| compound | space group | system | functional | remark | calculated band gap [eV] | measured |
|---|---|---|---|---|---|---|
| cubic Y<sub>3</sub>PbC | Pm-3m, No. 221 | - | rev-vdW-DF2 | - | 0.00 | - |
| tetragonal InPS<sub>4</sub> | I-4, No. 82 | - | HSE06@PBE | - | 3.35 | band gap 3.44 eV |
| rhombohedral ordered Al<sub>0.5</sub>Ga<sub>0.5</sub>F<sub>3</sub> | R-3, No. 148 | - | hybrid DFT (HSE06) | - | 8.72 | - |
| cubic ordered K<sub>0.75</sub>Na<sub>0.25</sub>F | Pm-3m, No. 221 | - | DFT (LDA) | - | 5.51 | - |
| AgCu2Ge | Fm-3m | - | DFT (r2SCAN) | - | 0.00 | - |
| A15-type V<sub>3</sub>Ge | - | - | LAK | - | 0.00 | band gap 0 eV (A15, a metal, no gap) |
| tetragonal TiS | P4/nmm, No. 129 | cell parameters taken from ZrS | DFT-PBE | - | 0.00 | - |
| cubic ordered Mg<sub>2</sub>Si<sub>0.25</sub>Ge<sub>0.75</sub> | Pm-3m, No. 221 | - | DFT-PBEsol | doubtful: the gap is so narrow that the bands may be crossed or inverted | 0.03 | - |
| GaN | - | -1% strain applied along the [0001] axis | r2SCANh | - | 3.13 | unstrained GaN (P63mc): band gap 3.42 eV (direct) |
| cubic ZnS | - | (001) in-plane biaxial strain of +1.6% | GW (G₀W₀@PBE) | - | 3.24 | unstrained ZnS (β, F-43m): band gap 3.6 eV (0 K) |
| rock-salt KBr | Fm-3m | - | HSE06@PBE | - | 5.59 | band gap 7.5 eV (NaCl structure, approximate value) |
| cubic BaF<sub>2</sub> | - | at a pressure of 2 GPa | HSE06@PBE | - | 9.07 | BaF2 (Fm-3m) at ambient pressure: band gap 10.59 eV |